Q: What does PBE give for rhombohedral H4VZr (R-3m)?
A: The cell parameter a is 3.199 Å, the c-axis lattice parameter is 15.97 Å, the ρ is 5.146 g/cm^3, the average nearest-neighbor distance is 1.892 Å and the mean interatomic distance between zirconium and its 8 nearest neighbouring atoms is 2.049 Å.

Q: What does PBE+D3(BJ) give for Sc2Se2Te (R3m) (under -1% of biaxial strain in the (0001) plane)?
A: The cell parameter a is 3.841 Å and the c-axis lattice parameter is 28.53 Å.

Task: estimate the PBE result for CdZn2O3 (P3m1).
Answer: cell parameter a 3.383 Å and c-axis lattice parameter 16.76 Å

Q: What does PBE give for orthorhombic AlLaRu (Imma) ((001) biaxial strain ε∥ = +2.25%, ordered-cell indexing)?
A: The cell parameter a is 6.009 Å, the unit-cell parameter b is 6.042 Å and the c-axis lattice parameter is 6.844 Å.

Q: What does r2SCAN give for Mg3P2 (Pn-3m)?
A: The cell parameter a is 5.982 Å, the ρ is 2.093 g/cm^3, the average nearest-neighbor distance is 2.590 Å and the shortest interatomic distance d_min is 2.590 Å.
Experiment gives Mg3P2 (Pn-3m) a = 5.92 Å (diffraction). Experiment gives Mg3P2 (Ia-3) a density of 2.055 g/cm³.

Task: estimate the PBE result for tetragonal BeO2Zn (I-42d).
Answer: cell parameter a 4.306 Å, c-axis lattice parameter 8.028 Å, ρ 4.748 g/cm^3, average nearest-neighbor distance 1.756 Å and shortest interatomic distance d_min 1.675 Å

Q: What does PBE+D3(BJ) give for a 2D sheet of tellurium(I) iodide (TeI)?
A: The cell parameter a is 8.049 Å, the unit-cell parameter b is 9.870 Å and the thickness between the outermost atoms is 4.691 Å.

Q: What does PBEsol give for rhombohedral aluminium nitride (AlN) (R-3m) (with +0.8% equibiaxial strain applied parallel to (111))?
A: The cell parameter a is 2.875 Å and the c-axis lattice parameter is 7.000 Å.

Task: estimate the PBE result for Al substituting for Sn in SnSi4C5 (P3m1) (1 in 4).
Answer: cell parameter a 3.165 Å, c-axis lattice parameter 13.12 Å, mean dopant-site bond length (CN = 4) 1.980 Å and lattice volume change on a per-atom basis -1.980 %

Q: What does LDA give for Cd3HgSe2Te2 (Pmm2) (under -1% of biaxial strain in the (001) plane ({001} on the underlying tetragonal axes))?
A: The cell parameter a is 4.380 Å, the unit-cell parameter b is 4.383 Å and the c-axis lattice parameter is 12.56 Å.

Task: estimate the PBEsol result for orthorhombic As2OSi2 (Cmc21).
Answer: cell parameter a 10.39 Å, unit-cell parameter b 6.306 Å, c-axis lattice parameter 6.016 Å, ρ 3.741 g/cm^3, average nearest-neighbor distance 1.943 Å and shortest interatomic distance d_min 1.673 Å

Q: What does PBE give for an Ag_Zn center in trigonal ordered Mg0.5Zn0.5O (P3m1) (biaxial ε∥ = +0.8% on (0001), doping level 1/9)?
A: The cell parameter a is 3.326 Å, the c-axis lattice parameter is 5.235 Å, the mean dopant-site bond length (CN = 4) is 2.240 Å and the lattice volume change on a per-atom basis is 1.371 %.

Q: What does PBEsol give for a Te_Sb center (next to 3 Ga and 1 In) in trigonal ordered In0.5Ga0.5Sb (P3m1) (12.5% Te-doped)?
A: The cell parameter a is 4.502 Å, the c-axis lattice parameter is 7.335 Å, the mean dopant-site bond length (CN = 4) is 2.841 Å and the lattice volume change on a per-atom basis is 1.734 %.

Q: What does PBE give for CsCl-type AgLi (Pm-3m)?
A: The cell parameter a is 3.176 Å, the ρ is 5.949 g/cm^3, the average nearest-neighbor distance is 2.751 Å and the shortest interatomic distance d_min is 2.751 Å.
Experiment gives AgLi (Pm-3m) a = 3.168 Å (X-ray diffraction) and a density of 5.99 g/cm³ (CsCl type).

Task: estimate the PBEsol result for a Sb_S center (next to 4 Zn) in orthorhombic HgS2Se2Zn3 (Amm2) (25% Sb-doped).
Answer: cell parameter a 4.070 Å, unit-cell parameter b 8.088 Å, c-axis lattice parameter 11.25 Å, mean dopant-site bond length (CN = 4) 2.554 Å and lattice volume change on a per-atom basis 4.341 %

Q: What does PBE+D3(BJ) give for monoclinic Br6Mg2Sn (C2/m)?
A: The cell parameter a is 14.63 Å, the unit-cell parameter b is 3.930 Å, the c-axis lattice parameter is 9.402 Å, the ρ is 4.077 g/cm^3, the average nearest-neighbor distance is 2.709 Å and the β (conventional cell) is 102.9 deg.

Q: What does PBE give for tetragonal O6PbSrTi2 (I4mm)?
A: The cell parameter a is 5.534 Å and the c-axis lattice parameter is 8.394 Å.

Q: What does PBE give for a Mg_Zn center in monoclinic MnS2Zn (Cm) (site fraction 1/8)?
A: The cell parameter a is 6.652 Å, the unit-cell parameter b is 3.894 Å, the c-axis lattice parameter is 6.785 Å, the mean dopant-site bond length (CN = 4) is 2.449 Å and the lattice volume change on a per-atom basis is 0.899 %.

Q: What does PBEsol give for orthorhombic As2GaIn2P (Imm2)?
A: The cell parameter a is 4.138 Å, the unit-cell parameter b is 4.157 Å and the c-axis lattice parameter is 17.68 Å.

Task: estimate the PBEsol result for diaspore-type GaHO2.
Answer: cell parameter a 9.809 Å, unit-cell parameter b 2.975 Å, c-axis lattice parameter 4.466 Å, ρ 5.236 g/cm^3, average nearest-neighbor distance 1.387 Å and shortest interatomic distance d_min 1.054 Å
Measurements on GaHO2 (Pnma) find a = 9.779, b = 2.966, c = 4.516 Å (diffraction, on the paper's own axes) and a density of 5.23 g/cm³ (orthorhombic, 298 K).

Task: estimate the r2SCAN result for a 2D sheet of SSe2TeZr2.
Answer: cell parameter a 3.837 Å, unit-cell parameter b 6.638 Å, average nearest-neighbor distance 2.663 Å, thickness between the outermost atoms 3.385 Å and mean interatomic distance between zirconium and its 6 nearest neighbouring atoms 2.721 Å

Task: estimate the PBE result for orthorhombic ordered Ga0.4Al0.6As (Imm2).
Answer: cell parameter a 4.063 Å, unit-cell parameter b 20.30 Å, c-axis lattice parameter 5.731 Å, ρ 4.181 g/cm^3, average nearest-neighbor distance 2.483 Å and shortest interatomic distance d_min 2.480 Å

Q: What does PBE+D3(BJ) give for a Pb_Ga center in rhombohedral ordered In0.5Ga0.5Se (R3m) (doped with 25% lead, biaxially strained by +2% in the ordered crystal's own (0001) plane)?
A: The cell parameter a is 3.971 Å, the c-axis lattice parameter is 24.48 Å, the mean dopant-site bond length (CN = 4) is 2.844 Å and the lattice volume change on a per-atom basis is 2.048 %.

Q: What does r2SCAN+D3(BJ) give for Sc substituting for Mo (site 1 of 2) in WMo2ReS8 (Pmm2) (1 in 4)?
A: The cell parameter a is 3.196 Å, the unit-cell parameter b is 12.20 Å, the c-axis lattice parameter is 5.553 Å, the mean dopant-site bond length (CN = 6) is 2.471 Å and the lattice volume change on a per-atom basis is 1.020 %.